Simulation summary

ordered Mg$_{0.4}$Zn$_{0.6}$S$_{0.4}$Te$_{0.6}$ [R3m]
functional: r2SCAN-L
remark: doubtful: it includes the strain energy of another functional's geometry
heat of formation: -0.84 eV per atom

columbite-type tin dioxide
functional: DD-RSH-CAM
calculated largest gap near E$_{F}$: 4.597 eV
calculated energy gap between occupied and unoccupied states: 4.597 eV
experimental value: SnO2 (Pbcn): band gap = 3.74 eV (film, optical transmission)

LN-type zinc metatitanate, calcium replacing titanium, 1/8 substitution
functional: DFT-r2SCAN
substitution energy E$_{sub}$: 5.99 eV

tetragonal strontium titanate [I4/mcm], palladium replacing titanium, 1/8 substitution
functional: DFT-HSE06
calculated largest gap near E$_{F}$: 2.574 eV
calculated energy gap between occupied and unoccupied states: 2.574 eV
experimental value: undoped SrTiO3 (perovskite, I4/mcm): band gap = 3.26 eV (single crystal, 3 K, optical absorption)

SnMgPbSe$_{3}$ [C2]
functional: DFT-PBEsol
remark: doubtful: it relaxed to a cell whose proportions differ from the given one's by over 8%
median optical excitation energy: 2.604 eV

CuCo [R$\bar{3}$m], (11$\bar{2}$0) facet, film 3.7 angstroms in thickness
functional: DFT-HSE06
WF: 4.11 eV

AlIr$_{2}$Y$_{3}$Mg$_{3}$ [P31m], palladium replacing iridium, 1/6 substitution
functional: r2SCAN+rVV10
near-Fermi-level density of states (DOS, window half-width ≈ 0.4 eV): 0.591 states/eV per atom

Pt5S4Se3Te3 [P3m1], neutral Te vacancy (site 2 of 3), 45-atom cell
functional: r2SCAN+D3(BJ)
remark: doubtful: the average over energy may be far from the value at the Fermi level itself, and can even change the other way
near-Fermi-level density of states (DOS, window half-width ≈ 0.4 eV): 0.275 states/eV per atom

W$_{4}$SiSe$_{7}$ [C2/m], middle impurity pair
functional: DFT-HSE06
remark: doubtful: it includes the strain energy of another functional's geometry
pair interaction energy E$_{int}$ (negative values indicate attraction): -0.285 eV

ordered Ge$_{1.5}$Si$_{2.5}$C$_{3}$ [Cm]
functional: DFT (LDA)
near-Fermi-level density of states (DOS, window half-width ≈ 0.4 eV): 0.115 states/eV per atom

Cu$_{2}$CaSi [R$\bar{3}$m]
functional: DFT-r2SCAN
a-axis length: 4.088 angstrom
lattice constant c: 14.83 angstrom
ρ: 4.531 g/cc
average nearest-neighbor distance ⟨d$_{NN}$⟩: 2.511 angstrom
minimum interatomic distance: 2.393 angstrom

Ag$_{3}$TeS$_{3}$ [P2$_{1}$/m]
functional: DFT-PBEsol
heat of formation: 0.03 eV per atom

GaCl [C2/m], neutral Cl vacancy, 32-atom cell
functional: r2SCAN+D3(BJ)
calculated energy gap between occupied and unoccupied states: 0.000 eV

Co4Ga3Ge [P4/mmm]
functional: PBEsol+DMFT
largest screened d-shell local moment in the paramagnetic phase: 0.315 μB
largest instantaneous d-shell moment m$_{inst}$: 1.374 μB
quasiparticle mass renormalization: 1.566

Zn$_{2}$Pd$_{8}$P [P4/mmm], neutral antisite palladium on the zinc sublattice, supercell size: 44 atoms
functional: r2SCAN+D3(BJ)-ATM
near-Fermi-level density of states (DOS, window half-width ≈ 0.4 eV): 0.620 states/eV per atom

Ta5Mo [P4/mmm], (110) surface, 6.9 Å film
functional: DFT-HSE06
remark: doubtful: it includes the strain energy of another functional's geometry
surface energy σ: 2.76 J/m²

Sc2Ir5B4 [Fmmm]
functional: HSEsol
near-Fermi-level density of states (DOS, window half-width ≈ 0.4 eV): 0.226 states/eV per atom

Mg3Y3IrPt2 [P31m], neutral Pt vacancy, 27-atom cell
functional: DFT-r2SCAN
mean outward relaxation of the nearest neighbours around the defect: 0.056 angstrom
max. displacement of host atoms: 0.088 angstrom

rock salt zirconium nitride [Fm$\bar{3}$m], (001) facet, film 9.1 angstroms in thickness
functional: MVS
WF: 1.86 eV
experimental value: ZrN (Fm-3m): work function = 3.9 eV

Cs2RbAg3As2 [R-3m]
functional: DFT-PBEsol
volume: 31.3 Å^3/atom

Cu$_{8}$YMg$_{3}$ [Cm], neutral antisite magnesium on the copper sublattice (site 4 of 4), supercell size: 36 atoms
functional: DFT-PBEsol
near-Fermi-level density of states (DOS, window half-width ≈ 0.4 eV): 0.453 states/eV per atom

WTeO$_{6}$ [R$\bar{3}$]
functional: SCAN
median optical excitation energy: 5.559 eV

Sn$_{2}$NiCu$_{2}$Ag$_{3}$ [P$\bar{4}$m2], gold replacing nickel, 1/4 substitution
functional: DFT (LDA)
remark: doubtful: it includes the strain energy of another functional's geometry
substitution energy E$_{sub}$: -0.30 eV

Pd$_{3}$Eu [Pm$\bar{3}$m], (111) facet, film 4.7 angstroms in thickness
functional: DFT-r2SCAN
WF: 3.62 eV

Al$_{3}$Cu$_{2}$ [P$\bar{3}$m1], cadmium replacing copper, 1/12 substitution
functional: BLYP
near-Fermi-level density of states (DOS, window half-width ≈ 0.4 eV): 0.300 states/eV per atom

AlGaInMn$_{3}$ [Pm]
functional: MACE-MPA-0 (machine-learned potential)
remark: doubtful: it relaxed to a cell whose proportions differ from the given one's by over 8%
ΔE$_{mix}$ vs. Cmmm Mn$_{3}$Ga$_{2}$Al and Cmmm Mn$_{3}$In$_{2}$Al: 19.49 meV/atom

Y3Sc2GaN6 [Cm], neutral N vacancy (next to 1 Sc and 5 Y), 36-atom cell, from the pure elements
functional: mBEEF
remark: doubtful: it includes the strain energy of another functional's geometry
defect formation enthalpy ΔH$_{f}$: 4.16 eV

Co$_{6}$PdFe$_{2}$ [C2/m]
functional: DFT-PBEsol
calculated band gap: 0.00 eV

BiSrF$_{5}$ [C2/c], (010) facet, film 8.0 angstroms in thickness
functional: DFT-HSE06
calculated smallest direct gap: 5.929 eV

Cu$_{5}$AgNi [I4mm]
functional: EAM (force field)
C$_{44}$: 57.50 GPa
ν$_{H}$: 0.365
speed of sound (longitudinal, polycrystalline): 4.217 km/s
polycrystalline transverse sound velocity: 1.945 km/s
elastic Debye temperature θ$_{D}$: 279.6 K

Co$_{3}$IrRu [Imm2]
functional: SevenNet-0 (machine-learned potential)
volume: 12.1 Å^3/atom

MgSrBaAs$_{2}$ [Cmc2$_{1}$]
functional: PET-MAD-S 1.6 (machine-learned potential)
lowest zone-center optical phonon frequency (negative if imaginary): 64.24 cm^-1